DFT results

alpha-strontium, (001) facet, 9.0-Å-thick slab / RPBE / calculated band gap: 0.00 eV [lab value: bulk Sr (Fm-3m): band gap = 0 eV (a metal, no gap)]
2H-CuScO2 (space group P63/mmc) / HSE06 hybrid DFT / calculated band gap: 3.77 eV [lab value: CuScO2 (3-layer polytype, R-3m): optical gap = 3.88 eV (powder, UV-vis absorption spectra)]
Zn2CdMgO4 (space group Amm2) / HSEsol / calculated band gap: 2.14 eV
YNaAsBr (space group R3m), (11-20) facet, 4.1-Å-thick slab / DFT-LDA / calculated band gap: 1.37 eV
Al4GaIn2PAs6 (space group Cm) / HSE06@PBE / calculated band gap: 1.58 eV
ordered Ga0.5Al0.5Sb (space group R3m) / rSCAN / calculated band gap: 0.65 eV
PbSnO2 (space group P21/m), sheet, 1 layer / HSE06@PBE / calculated band gap: 3.41 eV
InGaTe2 (space group R-3m), (11-20) surface, 6.4 Å film / vdW-DF-cx / calculated band gap: 0.00 eV
InSr3N3 (space group P63/m) / B3LYP / calculated band gap: 1.73 eV
NiCo2Si6 (space group Immm), (100) facet, 7.6-Å-thick slab / BLYP / calculated band gap: 0.00 eV
spinel titanium disulfide, (001) facet, 4.9-Å-thick slab / DFT (PBE) / calculated band gap: 0.74 eV [lab value: bulk TiS2 (C6, P-3m1): optical gap = 0.7 eV (298 K, Ti1+xS2, x near 0)]
SnTiHf4S12 (space group P-1) / r²SCAN+rVV10 / calculated band gap: 0.58 eV
ordered Ge0.5Si0.5O2 (space group C2221), (110) facet, 5.0-Å-thick slab / HSE06@PBE / calculated band gap: 6.10 eV
InBNSb (space group R3m), (11-20) facet, 9.0-Å-thick slab / r2SCAN meta-GGA / calculated band gap: 0.00 eV
3R-tungsten disulfide (space group R3m) / HSE06@PBE / calculated band gap: 1.49 eV [lab value: optical gap = 2.07 eV (3R)]
BaSr2PbO (space group P4/mmm) / PBE+D3(BJ) / calculated band gap: 0.00 eV
NbVO5 (space group Pmc21) / vdW-DF2 (remark: doubtful: it relaxed to a cell whose proportions differ from the given one's by over 8%) / calculated band gap: 1.49 eV
indium monotelluride (space group P-6m2), nanosheet, layer number N = 1 / HSE06+D3(BJ) / calculated band gap: 2.35 eV [lab value: InTe (P63/mmc): band gap = 1.8 eV (film, 2 layers, scanning tunnelling spectroscopy)]
Al2InAs3 (space group P3m1), (11-20) facet, 8.3-Å-thick slab / optB86b-vdW / calculated band gap: 1.21 eV
silica (space group Pna21), (010) facet, 10.6-Å-thick slab / HSE06@PBE / calculated band gap: 5.62 eV [lab value: bulk SiO2 (phase not stated): band gap = 9.0 eV (300 K)]
Sb2Te3 (space group R-3m) / HSE06 hybrid DFT (remark: doubtful: the step to a band edge, which was taken from another method's bands, may not hold here) / calculated band gap: 0.00 eV [lab value: band gap = 0.3 eV (300 K)]
BiCl4 (space group Cmmm) / DFT-LDA (remark: doubtful: it relaxed to a cell whose proportions differ from the given one's by over 8%) / calculated band gap: 0.00 eV
LuRbOS (space group R3m), (11-20) facet, 3.7-Å-thick slab / HSE06@PBE / calculated band gap: 3.82 eV
K2NiF4-type AgCs2F4 (space group I4/mmm) / DFT (PBE) / calculated band gap: 0.00 eV [lab value: AgCs2F4 (phase not stated): optical gap = 2.2 eV (charge-transfer absorption, optical absorption)]
Sb2SSeTe (space group P21/m) / PBE+D3 / calculated band gap: 0.00 eV
Mg2SnSiN4 (space group I-4), (100) surface, 9.4 Å film / DFT-LDA / calculated band gap: 0.15 eV
θ-alumina, (100) facet, 5.7-Å-thick slab / DFT (PBEsol) / calculated band gap: 4.28 eV [lab value: bulk Al2O3 (θ, C2/m): band gap = 7.4 eV]
Ti2LaKO6 (space group I-42m), (100) facet, 10.9-Å-thick slab / PBE0 / calculated band gap: 4.70 eV
Sn3STe2 (space group P-3m1), (10-10) facet, 11.2-Å-thick slab / DFT-LDA / calculated band gap: 0.00 eV
GaInPSb (space group Pmc21) / PBE0 / calculated band gap: 1.52 eV
ordered SnSe0.5Te0.5 (space group R-3m), (11-20) facet, 8.7-Å-thick slab / HSEsol / calculated band gap: 0.90 eV
SnCu3, (0001)-oriented film, thickness: approx. 9 Å / DFT (PBE) / calculated band gap: 0.00 eV